Computed values

Task: estimate the PET-MAD-S 1.6 (machine-learned potential) result for ordered Mg₀.₂₅Cd₀.₇₅S₀.₇₅Se₀.₂₅ (P3m1) (+1.2% (0001) biaxial strain).
Answer: elastic strain energy 1.985 meV per atom and mean in-plane stress (negative in compression) 1.037 GPa

Task: estimate the optB88-vdW result for RbNaCa2P2 (P4mm) (remark: doubtful).
Answer: electron effective mass 0.60 m_0

Q: What does GGA-PBEsol give for CaInO₂Br (C2/m) (remark: without LO-TO splitting)?
A: The highest optical phonon frequency at Γ is 559 cm-1.

Task: estimate the PET-OMAD-S (machine-learned potential) result for TiSi₃C₄ (Amm2) ([010] axis strained uniaxially by +2.25%).
Answer: cell volume per atom 11.1 Å³/atom

Q: What does GFN1-xTB (tight binding) give for ordered Si₀.₅Sn₀.₅ (P6₃mc)?
A: The cell volume per atom is 27.5 Å³/atom.

Task: estimate the PET-OMat-S (machine-learned potential) result for TiRhCuGa (F-43m) (+2.4% (111) biaxial strain, out-of-plane dimension fixed).
Answer: elastic strain energy 17.05 meV per atom and mean in-plane stress (negative in compression) 7.544 GPa

Q: What does HSE give for Ba₂LaRuO₆ (P-1) (external pressure of 16 GPa) (remark: not the ground state)?
A: The magnetic moment is 0.30 μB/atom.

Q: What does HSE give for NbGeAs (I4mm)?
A: The density of electronic states g(E) within roughly 0.2 eV on either side of the Fermi level is 0.370 states/eV per atom and the mean Fermi speed is 7.190 10⁵ m/s.

Q: What does HISS give for ordered Mn₃In₀.₅Ga₀.₅C (Fm-3m)?
A: The computed bandgap is 0.00 eV.

Q: What does r²SCAN give for BaPdGe₃ (I4mm) (external pressure of 1 GPa) (remark: without LO-TO splitting)?
A: The highest optical phonon frequency at Γ is 206 cm-1.

Q: What does HSE give for Au₂AgSn₃In₂ (C222) (lattice parameters set to Au₂Ni₃AgIn₂ values)?
A: The density of electronic states g(E) within roughly 0.2 eV on either side of the Fermi level is 0.302 states/eV per atom.

Task: estimate the HSE result for RbKAuAs (P2₁/m) (-0.75% (010) biaxial strain).
Answer: computed minimum direct band gap 1.596 eV

Task: estimate the r²SCAN result for ordered Nb₂In₀.₅Ga₀.₅ (C2/m).
Answer: lowest optical phonon frequency at Γ (imaginary shown as negative) 92.99 cm-1

Task: estimate the GGA-PBEsol result for BaScGeF (P4/nmm) (+1% (110) biaxial strain).
Answer: elastic strain energy 1.247 meV per atom and mean in-plane stress (negative in compression) 0.807 GPa

Task: estimate the rev-vdW-DF2 result for 3R-MoSe₂ (R3m) (remark: without LO-TO splitting).
Answer: highest optical phonon frequency at Γ 341 cm-1
Experiment gives MoSe2 (bilayer, P63/mmc) a highest zone-centre phonon of 354 cm⁻¹ (few layers, 2 layers, 4 K, near-resonant Raman).

Task: estimate the r²SCAN+rVV10 result for OsCu₅ (Cmmm) (lattice parameters set to OsPt₅ values).
Answer: density of electronic states g(E) within roughly 0.2 eV on either side of the Fermi level 0.830 states/eV per atom

Task: estimate the PET-OMAD-S (machine-learned potential) result for Rh₇Pt (Fm-3m).
Answer: Voigt–Reuss–Hill shear modulus 170.1 GPa, polycrystalline Young's modulus (Hill) 425.0 GPa, C11 465.9 GPa, C12 191.1 GPa, C44 196.2 GPa and Hill-averaged Poisson ratio 0.249

Q: What does HSE give for Hg2SnGeAs4 (I-4)?
A: The computed bandgap is 0.00 eV.

Task: estimate the PET-OMat-S (machine-learned potential) result for ordered Mg₀.₅Hg₀.₅S₀.₇₅Se₀.₂₅ (R3m) (remark: without LO-TO splitting).
Answer: highest optical phonon frequency at Γ 343 cm-1

Q: What does r²SCAN give for ordered Sc₀.₄In₀.₂Al₀.₄N (R-3m) (-1.2% (0001) biaxial strain)?
A: The strain perpendicular to the (0001) plane is 0.441 %.

Task: estimate the HSE result for Mg2Ni4AsP3 (Amm2).
Answer: computed bandgap 0.00 eV

Task: estimate the HSE result for W₃ZnCd₂Al₆ (Fmmm).
Answer: heat of formation 0.06 eV atom⁻¹

Task: estimate the r²SCAN+SOC result for BaHBrCl (Pm) (at 2 GPa).
Answer: computed bandgap 5.65 eV

Task: estimate the r²SCAN result for ordered TaCuSiAs₀.₅P₀.₅ (P4mm).
Answer: heat of formation -0.34 eV atom⁻¹